DFT results

| Compound | Symmetry | Case | Functional | Result | experiment |
|---|---|---|---|---|---|
| B2 O4 Sr1 | C2 | - | r²SCAN+rVV10 | ΔH_f -2.94 eV atom⁻¹ | - |
| B3 Co1 Ta3 | Cmcm | - | r2SCAN | ΔH_f -0.75 eV atom⁻¹ | - |
| Be2 F5 K1 | P321 | - | r²SCAN+rVV10 | mean atomic volume 12.4 A^3/atom | - |
| Na2Bi | P6/mmm | - | r2SCAN | mean atomic volume 27.3 A^3/atom | - |
| Ga1 Ni1 Ta1 | F-43m | - | r²SCAN+rVV10 | mean atomic volume 15.3 A^3/atom | - |
| P8 Se12 | P-1 | - | r²SCAN+D4 | mean atomic volume 28.7 A^3/atom | - |
| Ni3Pt3Ge2Si | P-62m | no spin | r2SCAN | mean atomic volume 13.2 A^3/atom | - |
| As2 K2 Pd1 | Cmcm | - | r2SCAN | mean atomic volume 28.2 A^3/atom | - |
| Mg3 P4 Sn2 Te1 | P1 | - | r²SCANh | mean atomic volume 26.4 A^3/atom | - |
| Pd2VGa | I4/mmm | - | PBE | mean atomic volume 14.8 A^3/atom | - |
| Sr2ScTaO6 | P21/c | - | r2SCAN | energy required to liberate one O2 molecule 10.67 eV per molecule; mass loss as O2 in the first decomposition step 8.0 % | - |
| Cs1 Te3 Y1 Zn1 | R3m | - | HSE06 | theoretical electronic band gap 1.86 eV | - |
| ZrSiO4 | I41/amd | - | r2SCAN | shear modulus of elasticity 106 GPa; Young's modulus (Y) 276 GPa | shear modulus = 109 GPa (zircon, single crystal, 298 K, isotropic average, nonmetamict), Young's modulus = 195 GPa (zircon, 298 K) |
| rhombohedral perovskite CsGeCl3 | - | - | HSE06 | theoretical electronic band gap 2.43 eV | - |
| O6 Pa1 Sc1 Sr2 | I4/m | - | HSE06 | theoretical electronic band gap 5.46 eV | - |
| O9 P4 | R-3c | - | r²SCAN+rVV10 | theoretical electronic band gap 5.88 eV | - |
| Cu1 Na4 O6 Te1 | C2/m | - | r2SCAN | mean atomic volume 11.9 A^3/atom | - |
| K1 Mn1 O2 | C2/m | bands: r2scan | r2SCAN | energy width W of the d bands nearest the Fermi level 2.30 eV; largest transfer integral within the frontier d-band manifold 0.285 eV; spread in frontier d-orbital energies ε_d 1.16 eV | - |
| Hf7 N4 O8 | P1 | - | PBE | ΔH_f -2.75 eV atom⁻¹ | - |
| Br1 Cl3 Re1 | Immm | - | r²SCAN+rVV10 | ΔH_f -0.77 eV atom⁻¹ | - |
| K2 Ni1 P2 | Cmcm | - | PBE | mean atomic volume 26.2 A^3/atom | volume = 24.76 Å³/atom (diffraction) |
| Co3 Sb4 Y3 | Fdd2 | - | r2SCAN | D_calc 7.01 g cm⁻³; decomposition energy (negative if stable) 221 meV per atom; atomisation energy per atom 4.31 eV atom⁻¹; electronic density of states at the Fermi level N(E_F) 0.13 per eV per atom | - |
| Pd2CuGa | I4/mmm | - | r2SCAN | D_calc 10.49 g cm⁻³; decomposition energy (negative if stable) 12 meV per atom; atomisation energy per atom 4.22 eV atom⁻¹; electronic density of states at the Fermi level N(E_F) 0.30 per eV per atom | - |
| Cs1 Fe1 Ge1 O4 | F-43m | - | r²SCAN+U+rVV10 | total magnetic moment per atom 0.00 μ_B/atom | - |
| Al1 O6 Ta1 Ti1 | P4_2nm | - | r2SCAN | total magnetic moment per atom 0.00 μ_B/atom | - |
| NaIn2GaF6 | Fm-3m | - | PBE | D_calc 4.60 g cm⁻³; decomposition energy (negative if stable) -4 meV per atom; atomisation energy per atom 3.82 eV atom⁻¹ | - |
| Li3 O8 V5 | P2/m | - | r²SCAN+U | ΔH_f -2.40 eV atom⁻¹ | - |
| Cr3 K1 O8 | C2/m | - | r²SCAN+U | ΔH_f -1.95 eV atom⁻¹ | - |
| LaBiO2I2 | P4mm | - | r²SCAN+rVV10 | total magnetic moment per atom 0.00 μ_B/atom | - |
| Cs2 Cu1 O2 | Ibam | - | r²SCAN+rVV10 | D_calc 5.33 g cm⁻³; atomisation energy per atom 3.37 eV atom⁻¹ | - |
| Ca3 Fe4 Ge4 | I-43m | - | a learned potential, which relaxed it where DFT didn't | volume V from ML-potential-only geometry optimization 18.40 A^3/atom; energy of formation from structural optimisation using only a machine-learning force field -0.315 eV atom⁻¹; energy above the convex hull after relaxation with a machine-learned potential alone 91 meV per atom | - |
| Fe1 Mn1 O6 Sc2 | P2_1/c | - | r2SCAN | total magnetic moment per atom 0.00 μ_B/atom | - |